Simulation summary

* orthorhombic ordered Hf0.75Ti0.25O2 (Cmmm): DFT (PBE) (remark: doubtful: it includes the strain energy of another functional's geometry) enthalpy of formation -3.32 eV atom⁻¹
* cubic perovskite YAlO3 (Pm-3m): r2SCAN meta-GGA enthalpy of formation -3.53 eV atom⁻¹; vs experimental value: YAlO3 (perovskite, Pnma): formation enthalpy -1813.4 kJ/mol (298 K)
* orthorhombic MgF2 (Imma), initial structure: C2/m: PBE0 computed Eg 9.27 eV; vs experimental value: MgF2 (P42/mnm): band gap 12.4 eV (reflectance)
* hexagonal LiBaBi (P-62m), ε_[0001] = +2%, uniaxial: PBE+D3(BJ) cell volume per atom 32.7 A^3/atom
* monoclinic Pb3Se2Te (C2/c): PET-OMat-S (machine-learned potential) enthalpy of formation -0.51 eV atom⁻¹
* orthorhombic MoAg (Cmmm): DFT (PBE) lowest optical phonon frequency at Γ (imaginary shown as negative) 81.82 cm^-1
* GaAl2N3 (P63mc), +5.4% shear strain between [1-100] and [0001]: DFT (PBE) CBM effective mass 0.25 m0
* tetragonal VPdGe (P4/nmm): PET-OMAD-S (machine-learned potential) cell volume per atom 14.4 A^3/atom
* SnGe3 (P63mc): DFT (PBEsol) lattice parameter a 4.158 Å, c-axis lattice parameter 13.71 Å, crystal density 5.447 g/cm^3, average nearest-neighbor distance ⟨dNN⟩ 2.515 Å
* MnV (Pm-3m): DFT (PBEsol) mean density of states in a window of roughly ±0.2 eV centred on EF 0.368 states/eV per atom, average vF 5.078 10⁵ m/s, Hill-averaged shear modulus GH 130.2 GPa, modulus of elasticity (Hill average) 335.5 GPa, second-order elastic constant C11 525.3 GPa, second-order elastic constant C12 132.9 GPa
* cubic Pd2AuIn (Fm-3m): DFT-LDA cell volume per atom 15.9 A^3/atom
* orthorhombic Ru3NiCuAl3 (Amm2): MACE-MPA-0 (machine-learned potential) enthalpy of formation -0.43 eV atom⁻¹
* orthorhombic Mn2Fe5Ni (Amm2): DFT (PBEsol) cell volume per atom 10.7 A^3/atom
* fcc Fe (Fm-3m): revPBE (remark: not the ground state) mean density of states in a window of roughly ±0.2 eV centred on EF 1.428 states/eV per atom, average vF 3.809 10⁵ m/s, electron spin polarization in an energy window around EF 17.13 %, largest atomic spin magnetic moment 1.081 μ_B; vs experimental value: ordered moment 0.7 μB (γ, for Fe, neutron diffraction)
* tetragonal Pb5SSeTe3 (I4mm), ε_[001] = +1.6%, uniaxial: DFT (PBE) computed smallest direct gap 0.673 eV
* tetragonal ZrTa2RuCo (P4/mmm): DFT (PBE) largest atomic spin magnetic moment 1.220 μ_B
* Cd3STe2 (P3m1): HSE06@PBE computed smallest direct gap 0.868 eV
* orthorhombic ScNb2Ni2O9 (Cmc21): PBE+U largest atomic spin magnetic moment 1.660 μ_B
* orthorhombic InB2N3 (Fmm2): rVV10 lowest optical phonon frequency at Γ (imaginary shown as negative) -80.84 cm^-1
* tetragonal KMgYN2 (P-4m2), 2 GPa: revPBE+SOC computed smallest direct gap 1.769 eV
* tetragonal In3GaSb2As2 (P-4m2): DFT (PBEsol) enthalpy of formation -0.12 eV atom⁻¹
* LiSbO2 (P4mm): SCAN computed smallest direct gap 1.745 eV
* rhombohedral InGaSSe (R3m), ε_[11-20] = -1.5%, uniaxial: r2SCAN+D3(BJ) cell volume per atom 25.2 A^3/atom
* GeSiN2O (Cc), +1% uniaxial strain along [010]: GLLB-SC computed smallest direct gap 6.210 eV
* CuPt-ordered GaP0.5As0.5: r2SCAN+D3(BJ) (remark: doubtful: it includes the strain energy of another functional's geometry) energy relative to the P-4m2 ordering 1.507 meV/atom
* trigonal GeSi3C3Sn (P3m1): rVV10 lattice parameter a 3.114 Å, c-axis lattice parameter 13.98 Å, crystal density 4.407 g/cm^3, average nearest-neighbor distance ⟨dNN⟩ 2.026 Å
* Cd5HgS3Te3 (P3m1): Stillinger-Weber (force field) cell volume per atom 29.1 A^3/atom
* monoclinic TiVWGe6 (P2), ε_[010] = -1.2%, uniaxial: DFT (PBE) distance from Ti to its farthest first-shell neighbor 2.866 Å, avg. transverse strain εT 0.248 %
* rhombohedral In4BSb5 (R3m): PET-OMat-S (machine-learned potential) bulk elastic modulus 42 GPa
* monoclinic HfZrCN (P2/m), P2/m chemical order, 67% hetero-pairs: SevenNet-l3i5 (machine-learned potential) cell volume per atom 12.4 A^3/atom
* tetragonal Pb2CGe (P-4m2): PET-OMAD-S (machine-learned potential) Hill-averaged shear modulus GH 17.48 GPa, modulus of elasticity (Hill average) 47.55 GPa, second-order elastic constant C11 80.12 GPa, second-order elastic constant C12 43.81 GPa, second-order elastic constant C13 48.33 GPa, second-order elastic constant C33 70.56 GPa
* rhombohedral BaTiO3, ε_[0001] = -0.5%, uniaxial: DFT (PBE) lattice parameter a 5.751 Å, c-axis lattice parameter 7.061 Å, crystal density 5.744 g/cm^3, average nearest-neighbor distance ⟨dNN⟩ 2.059 Å, shortest Ba–neighbor distance in the first coordination shell 2.796 Å, distance from Ba to its farthest first-shell neighbor 2.968 Å; vs experimental value: unstrained BaTiO3 (R3m): a = 5.655, c = 6.953 Å (diffraction); unstrained BaTiO3 (phase not stated): density 6.02 g/cm³ (with 0.45 wt% Fe2O3)